Computed values

- MnOsTi2 [Fm-3m], external pressure of 1.5 GPa: GGA-PBE (remark: without LO-TO splitting) ω_max(Γ) 296 cm^-1
- ordered W0.375Mo0.625N [Cm]: PET-MAD-S 1.6 (machine-learned potential) (remark: without LO-TO splitting) ω_max(Γ) 599 cm^-1
- ordered Zr0.5Ti0.5C [R-3m]: r2SCAN meta-GGA (remark: without LO-TO splitting) ω_max(Γ) 696 cm^-1
- C2SiTi [R3m]: PET-MAD-S 1.6+D3(BJ) (machine-learned potential) (remark: without LO-TO splitting) ω_max(Γ) 799 cm^-1
- CoCuIn2 [P4/mmm]: SevenNet-l3i5 (machine-learned potential) (remark: not the ground state; doubtful: it relaxed to a cell whose proportions differ from the given one's by over 8%; without LO-TO splitting) ω_max(Γ) 163 cm^-1
- L12 FePt3: EAM (force field) (remark: not the ground state; without LO-TO splitting) ω_max(Γ) 203 cm^-1
- GaH8N4Rb [P4/n]: SevenNet-l3i5+D3(BJ) (machine-learned potential) (remark: without LO-TO splitting) ω_max(Γ) 3478 cm^-1
- MgN2Si [P3m1]: GGA-PBEsol (remark: without LO-TO splitting) ω_max(Γ) 1039 cm^-1 [expt.: MgN2Si (wurtzite-derived orthorhombic, Pna21): highest zone-centre phonon 1026 cm⁻¹ (powder, Raman)]
- C2PtRb2 [P-3m1], constrained to the Cs2PtC2 lattice: DFT-LDA (remark: without LO-TO splitting) ω_max(Γ) 1783 cm^-1 [expt.: unstrained C2PtRb2 (P-3m1): highest zone-centre phonon 1833 cm⁻¹ (powder, Raman)]
- SrHfSb2Te2 [P4mm], -0.75% biaxial strain in the (100) plane: GGA-PBEsol (remark: without LO-TO splitting) ω_max(Γ) 156 cm^-1
- BiS3Sb [R3m]: PBE+D3(BJ) (remark: without LO-TO splitting) ω_max(Γ) 274 cm^-1
- Ge7C [P3m1]: GFN1-xTB (tight binding) (remark: without LO-TO splitting) ω_max(Γ) 525 cm^-1